Computed values

* Rb2SnCl6 in Fm-3m: DFT-LDA formation energy from the elements -1.71 eV per atom; vs measured: formation enthalpy = -1529 kJ/mol (powder, 298 K, solution calorimetry)
* ZrMoN2 in R-3m, at 10 gigapascals: DFT (PBEsol) cell volume per atom 10.5 Å^3/atom
* Al8Se5S3 in Pm, +2.4% biaxial strain in the (001) plane: PBE+D3(BJ) longest center-to-vertex distance in the Al coordination polyhedron 2.566 Å, out-of-plane strain normal to (001) -1.303 %
* ScNbC2 in R-3m: MACE-MPA-0 (machine-learned potential) bulk modulus B_0 218 GPa